First-principles data

Calculations on CuW (space group P4/mmm) (ε_biax = -3% in the (001) plane) with rev-vdW-DF2 (remark: doubtful) yield a total energy per atom referenced to zero strain of 21.59 meV atom⁻¹.
With MACE-MPA-0 (machine-learned potential), we obtain for Al₂GaO₆Sc (space group R3) (remark: without LO-TO splitting) a highest-frequency Γ mode without LO–TO splitting of 687 cm^-1.
Measurements on ClKO4 (F-43m) find a volume of 17.37 Å³/atom (diffraction). With PBE+D3, we obtain for ClKO₄ (space group F-43m) a volume of 17.8 Å^3/atom.
With GGA-PBEsol, we obtain for NbO₆Pb₂Sc (space group Pmm2) (remark: doubtful) an electron effective mass m* of 0.90 m0.
With GGA-PBE, we obtain for CHf₂N (space group P4/mmm) a D_calc of 13.07 g/cm3, an average nearest-neighbor distance of 2.300 angstrom, a lattice parameter a of 3.252 angstrom, a length of lattice vector c of 4.601 angstrom and a mean distance d_avg of the 6 nearest atoms from the Hf site of 2.300 angstrom.
Calculations on NiAs-type manganese monoselenide (ε_biax = +2% in the (0001) plane) with r²SCAN yield a lowest optical-branch frequency at the BZ center (negative for an imaginary mode) of 82.12 cm^-1.
Calculations on GeSi₃Ti₂W₂ (space group Pmm2) (+2% (010) biaxial strain, out-of-plane dimension fixed) with GGA-PBEsol yield an average nearest-neighbor distance of 2.619 angstrom, a minimum distance from Ti to its nearest neighbors of 2.624 angstrom and a longest center-to-vertex distance in the Ti coordination polyhedron of 3.102 angstrom.
Calculations on Ge₂In₂STe₄ (space group Cm) with SCAN (remark: doubtful: it includes the strain energy of another functional's geometry) yield a formation enthalpy of -0.16 eV/atom.
With GGA-PBE, we obtain for PtCrO2 (space group C2/m) (+1.5% uniaxial strain along [001]) a volume of 11.3 Å^3/atom.
With GGA-PBEsol, we obtain for FeRu (space group Cmmm) a N(E) within ~0.2 eV of E_F of 1.324 states/eV per atom, a mean Fermi speed of 3.660 10⁵ m/s, a degree of spin polarisation around E_F of -2.40 % and a maximum site-projected spin moment of 2.499 Bohr magnetons.
With SevenNet-0 (machine-learned potential), we obtain for InGaScAlS6 (space group R3) a volume of 20.0 Å^3/atom.
Calculations on Ge₂Li₂MgSn (space group R3m) (+1.6% (0001) biaxial strain, out-of-plane dimension fixed) with optB88-vdW yield a N(E) within ~0.2 eV of E_F of 0.171 states/eV per atom.
Calculations on Pt (space group Fm-3m) with GGA-PBE yield a N(E) within ~0.2 eV of E_F of 1.764 states/eV per atom and a mean Fermi speed of 4.368 10⁵ m/s.
With GGA-PBE, we obtain for AlGaInN₃ (space group Cm) (+2.4% strain along the [100] axis, no transverse cell relaxation) an average nearest-neighbor distance of 1.979 angstrom, a minimum distance from Al to its nearest neighbors of 1.914 angstrom and a longest center-to-vertex distance in the Al coordination polyhedron of 1.961 angstrom.
Calculations on Rb3MnNi2F9 (space group P63/mmc) with PBE+U yield a lattice parameter a of 6.015 angstrom and a length of lattice vector c of 14.73 angstrom.
With GGA-PBE, we obtain for C₅Ta₃W₂ (space group I4/mmm) (under 4 GPa) a lattice parameter a of 3.125 angstrom, a length of lattice vector c of 22.15 angstrom, a D_calc of 14.90 g/cm3, an average nearest-neighbor distance of 2.200 angstrom, a minimum distance from Ta to its nearest neighbors of 2.188 angstrom and a longest center-to-vertex distance in the Ta coordination polyhedron of 2.250 angstrom.
With GGA-PBE, we obtain for BaOPbS (space group R3m) (uniaxial strain ε = -1% along [0001]) a computed energy gap of 1.89 eV.
With LDA, we obtain for C₂SbV (space group R3m) (remark: without LO-TO splitting) a highest-frequency Γ mode without LO–TO splitting of 731 cm^-1.
With GGA-PBE, we obtain for Cu₂GaMnSe₄ (space group I-4) (ε_biax = -0.8% in the (001) plane) a N(E) within ~0.2 eV of E_F of 0.338 states/eV per atom, a degree of spin polarisation around E_F of 99.44 %, a maximum site-projected spin moment of 3.921 Bohr magnetons, a total energy per atom referenced to zero strain of 0.512 meV atom⁻¹ and a mean in-plane stress σ_∥ (positive = tensile) of -0.469 GPa.
Calculations on Cu₂MgSe₂ (space group P-4m2) (uniaxial strain ε = +0.5% along [100]) with GGA-PBE yield a volume of 20.3 Å^3/atom.
With GGA-PBEsol, we obtain for GaAl3As4 (space group Amm2) (-3% uniaxial strain along [100]) a volume of 22.4 Å^3/atom.
Calculations on AuGaS2 (space group R-3m) with GGA-PBEsol yield an electron effective mass m* of 0.24 m0.
With GGA-PBE, we obtain for Cl₂CoF₂Ni (space group Cmmm) (remark: doubtful: the gap is so narrow that the bands may be inverted) a harmonic mean of the directional hole effective masses of 1.317 m0.
Experiment gives unstrained SrSe (NaCl type, Fm-3m) a smallest direct gap of 4.47 eV (single crystal, 2 K, direct gap at X point). Calculations on rock-salt strontium monoselenide (space group Fm-3m) (+2.4% strain along the [001] axis, no transverse cell relaxation) with GGA-PBEsol yield a computed direct gap E_g,dir of 2.639 eV.